DFT results

| Formula | Symmetry | Case | Method | Atomic volume [A^3/atom] | expt. |
|---|---|---|---|---|---|
| La3Ga5HfO14 | P321 | - | r²SCAN | 13.4 | - |
| In2AlAsSe3 | Cm | - | HSE06+D3 | 26.2 | - |
| ordered MgSnSb$_{1.875}$P$_{0.125}$ | #5 | - | HSEsol | 33.0 | - |
| Pr$_{2}$CuS | #63 | - | r²SCAN | 24.9 | - |
| Dy3Au3Bi4 | I-43d | - | r²SCAN | 25.6 | - |
| As4S3 | Pnma | - | HSE06+D3 | 24.0 | volume = 26.08 Å³/atom (diffraction) |
| Ca$_{4}$Bi$_{6}$O$_{13}$ | #38 | - | HSE06 | 16.4 | - |
| LiTi$_{2}$O$_{4}$ | #2 | - | r2SCAN+U | 10.7 | LiTi2O4 (Fd-3m): volume = 10.55 Å³/atom (diffraction) |
| La24Ga7TiO48 | Cm | - | r2SCANh | 15.8 | - |
| La$_{2}$MgAl$_{7}$ | #115 | - | r2SCAN+rVV10 | 21.7 | - |
| hafnium mononitride | #194 | ISPIN = 1 | r²SCAN | 11.8 | HfN (Fm-3m): volume = 11.53 Å³/atom (diffraction) |
| Fe$_{5}$CoGa$_{6}$ | #10 | - | r²SCAN | 12.8 | - |
| Sc$_{3}$TaO$_{7}$ | #38 | - | r²SCAN | 11.6 | - |
| Cr4Ni15Ga | P4/mmm | - | r²SCAN | 11.0 | - |
| Lu$_{5}$Pd$_{4}$Si$_{6}$ | #71 | - | r²SCAN | 17.8 | - |
| Ba$_{2}$OTe | #129 | - | r²SCAN | 32.4 | volume = 31.49 Å³/atom (200 K, diffraction) |